Simulation summary

Q: What does SCAN give for TaSn2S4Se2 (P-3m1)?
A: The calculated band gap is 0.00 eV.

Task: estimate the DFT (PBE) result for HfZr2VN4 (Pmm2) (+2.4% uniaxial strain along [010]).
Answer: average volume per atom 11.5 Å³/atom

Task: estimate the PBE+D3(BJ) result for TlGaSeTe (P3m1).
Answer: average volume per atom 30.1 Å³/atom

Task: estimate the PET-OMat-S (machine-learned potential) result for CoPt3Ge2Si2 (Pm).
Answer: shear modulus (VRH average) 62.22 GPa and Young's modulus (Voigt–Reuss–Hill average) 164.5 GPa

Task: estimate the DFT (PBE) result for Sr₂HfRuO₆ (I4/m) (ε_[110] = -1.2%, uniaxial).
Answer: calculated band gap 0.00 eV

Q: What does PBE0@PBE give for Ge4S3Se5 (C2) (+2% biaxial strain in the (001) plane, other dimensions held)?
A: The calculated band gap is 3.43 eV.

Q: What does DFT (r2SCAN) give for LaYLu2O6 (Pm) (+2% uniaxial strain along [100])?
A: The mean ε_trans is -0.506 %.

Task: estimate the PET-OMAD-S (machine-learned potential) result for alpha-Zr (P63/mmc).
Answer: lowest optical phonon frequency at Γ (imaginary shown as negative) 66.94 cm^-1

Q: What does DFT (PBEsol) give for MgZn₂O₃ (I4̄m2) (+2.4% biaxial strain parallel to (001))?
A: The ε⊥ (normal to the (001) plane) is -3.946 %.

Q: What does DFT (r2SCAN) give for Cu2ZnTiSe4 (I-42m)?
A: The harmonic average of the effective mass of holes over crystal directions is 1.568 m_e.

Task: estimate the revPBE result for YFe₂ (P6₃/mmc) (+2.25% biaxial strain parallel to (0001)).
Answer: density of states within about 0.4 eV of the Fermi energy 0.999 states/eV per atom, spin polarization near the Fermi level -25.82 % and largest atomic spin magnetic moment 1.969 μ_B
When unstrained YFe2 (MgCu2 type, Fd-3m) is measured, the ordered moment is 1.77 μB (for Fe).

Task: estimate the DFT (PBEsol) result for TaZr₂N₃ (I4/mmm) (ε_[100] = +3%, uniaxial).
Answer: average volume per atom 11.4 Å³/atom

Q: What does MACE-MPA-0 (machine-learned potential) give for InNaO (P4̄2m)?
A: The E_form is -0.84 eV per atom.

Task: estimate the DFT (PBE) result for Ta₄Ni₂C (Fd3̄m).
Answer: largest atomic spin magnetic moment 0.000 μ_B

Task: estimate the DFT (PBEsol) result for SnZrO₃ (R3m) (-1% biaxial strain parallel to (0001)).
Answer: calculated minimum direct energy gap 2.683 eV

Q: What does PBEsol+U give for CoNi₂WO₆ (R3) (pressure: 2 GPa)?
A: The largest atomic spin magnetic moment is 2.643 μ_B.

Task: estimate the MACE-MPA-0 (machine-learned potential) result for YRu₃Si₂ (P6/mmm) (-1.5% biaxial strain parallel to (112̄0)).
Answer: energy relative to the unstrained structure 6.183 meV/atom and direction-averaged in-plane stress σip (positive for tension) -4.106 GPa

Task: estimate the DFT (PBE) result for Al₃PAsSb (P3m1).
Answer: bulk modulus B0 63 GPa

Task: estimate the SevenNet-0 (machine-learned potential) result for Sr₂RuTaO₆ (P4/mmm) (-0.8% biaxial strain parallel to (001)).
Answer: energy relative to the unstrained structure 1.601 meV/atom and direction-averaged in-plane stress σip (positive for tension) -2.488 GPa

Task: estimate the HSE06@PBE result for GeSi₂O₆ (C2) (+0.5% biaxial strain parallel to (100)).
Answer: calculated band gap 6.29 eV

Q: What does DFT (PBEsol) give for ordered Mg₀.₅Zn₀.₅O (P4mm)?
A: The average volume per atom is 9.6 Å³/atom.

Task: estimate the DFT (PBEsol) result for Fe₃PtNi₄ (R3̄m) (+0.75% biaxial strain parallel to (0001)).
Answer: average volume per atom 11.5 Å³/atom

Q: What does WC give for monoclinic Ba₂BiTaO₆ (-0.5% biaxial strain parallel to (100))?
A: The calculated band gap is 2.43 eV.
As measured, Ba2BiTaO6 (R-3) has a band gap of 3.2 eV (film, 40 nm, optical absorption).

Q: What does GW (G₀W₀@PBE) give for cubic barium titanate?
A: The calculated band gap is 2.92 eV.
Experiment gives it a band gap of 3.41 eV (thermal gap from high-temperature equilibrium conductivity (above 600 C), conductivity minimum vs PO2).